WC run on Hf2Nb2Si3Ge (space group Pm) finished: density of states within about 0.2 eV of the Fermi level = 0.502 states/eV per atom
GGA-PBEsol run on SrHfCu10 (space group P6/mmm) finished: elastic constant C44 = 45.48 GPa, Poisson's ratio (Hill average) = 0.334, longitudinal speed of sound in a polycrystal = 4.605 km/s, transverse speed of sound in a polycrystal = 2.299 km/s, elastic Debye temperature = 317.0 K
DFT-LDA run on Hf3Ti5Si8 (space group Pmm2) finished: volume = 15.1 Å³ per atom
GGA-PBEsol run on Ni3Au3Sn2 (space group Pm), +0.5% biaxial strain parallel to (001) finished: volume = 15.4 Å³ per atom
GGA-PBE run on ReB4 (space group Immm) finished: formation energy = -0.07 eV per atom
GGA-PBEsol run on KSr2AsI2 (space group P-6m2) finished: elastic constant C13 = 11.68 GPa, elastic constant C33 = 46.87 GPa, elastic constant C44 = 13.63 GPa
GGA-PBEsol run on LuCu2Tl (space group Fm-3m) finished: density = 12.31 g/cm³, mean distance to the nearest neighbour = 2.810 Å, lattice constant a = 6.490 Å, mean distance from the Tl site to its 8 nearest neighbours = 2.810 Å
GGA-PBE run on ZrGa2 (space group Fddd) finished: volume = 18.8 Å³ per atom; vs measured: ZrGa2 (Cmmm): volume 17.69 Å³/atom (diffraction)
GGA-PBEsol run on WMo3S8, freestanding sheet, uniaxial strain of +4.5% parallel to the shortest primitive vector finished: ionization energy = 5.87 eV
rev-vdW-DF2 run on Ti3VO6 (space group R3) (remark: doubtful) finished: density of states within about 0.2 eV of the Fermi level = 0.281 states/eV per atom, spin polarisation near the Fermi level = -52.11 %
GGA-PBEsol run on InGa2As3 (space group P63mc) finished: volume = 24.5 Å³ per atom
PET-OMat-S (machine-learned potential) run on TiMoN (space group P3m1) finished: shear modulus (Hill average) = 103.0 GPa, Young's modulus (Hill average) = 267.9 GPa, elastic constant C11 = 412.1 GPa, elastic constant C12 = 106.7 GPa, elastic constant C13 = 147.8 GPa, elastic constant C33 = 384.4 GPa
WC run on Ir finished: volume = 14.2 Å³ per atom; vs measured: volume 14.15 Å³/atom (diffraction)
SevenNet-l3i5 (machine-learned potential) run on Pb2TlTaO6 (space group Fm-3m) finished: formation energy = -1.54 eV per atom
PET-OMAD-S (machine-learned potential) run on In6AlP5As2 (space group I4mm) finished: formation energy = -0.06 eV per atom
SCAN run on SrCaTa2O6 (space group P4/mmm) finished: density of states within about 0.2 eV of the Fermi level = 0.243 states/eV per atom
MACE-MPA-0 (machine-learned potential) run on PbBeS2 (space group P3m1) (remark: doubtful: it relaxed to a cell whose proportions differ from the given one's by over 8%) finished: formation energy = -0.53 eV per atom
GGA-PBEsol run on W3Mo5N8 (space group P3m1), +1.6% uniaxial strain along [0001] finished: density of states within about 0.4 eV of the Fermi level = 0.387 states/eV per atom, energy relative to the unstrained cell = 5.224 meV/atom, uniaxial stress, positive in tension = 10.88 GPa
GGA-PBE run on In3Cu5O4 (space group C2/m) finished: volume = 17.7 Å³ per atom
HSE06+D3(BJ) run on GeSiN2O (space group Cc), Cc atomic arrangement with 71% mixed pairs finished: computed band gap = 5.49 eV
GGA-PBEsol run on LaAuO2 (space group R-3m) finished: volume = 19.1 Å³ per atom
AM05 run on Mg2AlNbO6 (space group R3), R3 atomic arrangement with 23% mixed pairs (remark: doubtful: it includes the strain energy of another functional's geometry) finished: energy relative to the R3 order with 46% unlike pairs = 22.51 meV/atom
GGA-PBE run on tetrataenite (NiFe), -0.75% uniaxial deformation along [001] finished: lowest optical phonon at the zone centre (negative if imaginary) = 204.4 cm⁻¹
PBE+D3(BJ) run on AlS (space group P6_3mc) finished: density = 2.289 g/cm³, mean distance to the nearest neighbour = 2.310 Å, lattice constant a = 3.544 Å, lattice constant c = 31.50 Å, mean distance from the Al site to its 4 nearest neighbours = 2.377 Å